First-principles data

Li5PS in P4/mmm by vdW-DF-cx => elastic constant C13 26.79 GPa, elastic constant C33 71.85 GPa, elastic constant C44 49.91 GPa, Poisson's ratio (Hill average) 0.162, longitudinal speed of sound in a polycrystal 7.632 km/s, transverse speed of sound in a polycrystal 4.848 km/s
Hf2NbIrO8 in Cmm2 by r²SCAN => calculated band gap 0.83 eV
Au3Cr in Pm-3m, No. 221 by PBEsol+SOC (remark: not the ground state) => net moment 0.00 μB per atom
ordered Sc0.6Ga0.2Al0.2N in I4mm, No. 107, with the lattice vectors of Sc3InAlN5 by r²SCAN => lowest optical phonon at the zone centre (negative if imaginary) -148.2 cm⁻¹
Au2MgMo in P4/mmm, No. 123 by WC => calculated band gap 0.00 eV
ordered PbSe0.5Te0.5 in R-3m, No. 166, +1.5% isotropic strain within the (0001) plane by GGA-PBEsol => energy relative to the unstrained cell 2.831 meV/atom, mean in-plane stress, positive in tension 0.969 GPa
ordered Hg0.5Zn0.5Se in I-42d, No. 122, with the lattice vectors of CdZnSe2 by M06 => calculated band gap 1.65 eV
MoNiSi2 in P4/nmm, No. 129 by r2SCAN-L => energy of formation -0.40 eV per atom
Br6Cs2GaNa in Fm-3m, No. 225, with the lattice vectors of Cs2NaInBr6 by r²SCAN => calculated smallest direct gap 1.982 eV
GaNiPdSc in F-43m, No. 216 by GGA-PBEsol => elastic constant C44 57.20 GPa, Poisson's ratio (Hill average) 0.381, longitudinal speed of sound in a polycrystal 4.956 km/s, transverse speed of sound in a polycrystal 2.170 km/s, elastic Debye temperature 299.1 K
B2 CoGa, at a pressure of 3 GPa by DFT-LDA => volume 11.1 Å³ per atom [measured: CoGa (Pm-3m) at ambient pressure: volume = 11.92 Å³/atom (diffraction)]
cesium hexachloroantimonate in R-3, No. 148, +1.2% isotropic strain within the (0001) plane by PET-OMat-S (machine-learned potential) => volume 35.4 Å³ per atom
magnesium germanium phosphide in I-42d, No. 122, [100]–[001] shear strain: +0.75% by GGA-PBEsol => energy relative to the unstrained cell 0.172 meV/atom, shear stress 0.335 GPa
ordered Mg0.5Zn0.5Se0.5Te0.5 in R3m, No. 160 by GGA-PBEsol (remark: doubtful) => lattice thermal conductivity along the c axis at 300 K 8.821 W/(m K)
IrRuSi2Zr in I-4m2, No. 119 by HSE => volume 15.3 Å³ per atom
C2HgN2 in I-42d, No. 122, at a pressure of 1 GPa by PET-OMAD-S+D3(BJ) (machine-learned potential) => lowest optical phonon at the zone centre (negative if imaginary) 36.59 cm⁻¹
CsHBrI in Pm by GGA-PBEsol => shear modulus (Hill average) 3.96 GPa, Young's modulus (Hill average) 10.11 GPa, Poisson's ratio (Hill average) 0.277, longitudinal speed of sound in a polycrystal 1.927 km/s, transverse speed of sound in a polycrystal 1.070 km/s
ordered CdS0.75Te0.25 in P-4m2, No. 115 by PET-OMat-S (machine-learned potential) => volume 28.5 Å³ per atom
CSiZr2 in P63/mmc, No. 194 by revTPSS => density of states within about 0.2 eV of the Fermi level 0.360 states/eV per atom
cesium hexafluoroaurate in R-3, No. 148 by r²SCAN (remark: doubtful: two programs disagree under PBEsol) => lattice constant a 7.867 Å [measured: a = 7.81 Å (powder XRD)]
BrH2K3 in P-3m1, No. 164 by DFT-LDA => energy of formation -0.96 eV per atom
CuKNa4O2Se in P4/mmm, No. 123 by HSE => lattice constant a 4.627 Å, lattice constant c 8.811 Å, density 2.689 g/cm³, mean distance to the nearest neighbour 2.288 Å
ε-indium monoselenide in P-6m2, No. 187, -2% uniaxial deformation along [0001] by PET-MAD-S 1.6+D3(BJ) (machine-learned potential) => energy relative to the unstrained cell 1.352 meV/atom, uniaxial stress, positive in tension -0.769 GPa
Al2PdPt in Fm-3m, No. 225 by GGA-PBEsol => density of states within about 0.2 eV of the Fermi level 0.323 states/eV per atom, mean Fermi velocity 9.879 10⁵ m/s, shear modulus (Hill average) 50.36 GPa, Young's modulus (Hill average) 138.7 GPa, elastic constant C11 215.1 GPa, elastic constant C12 173.8 GPa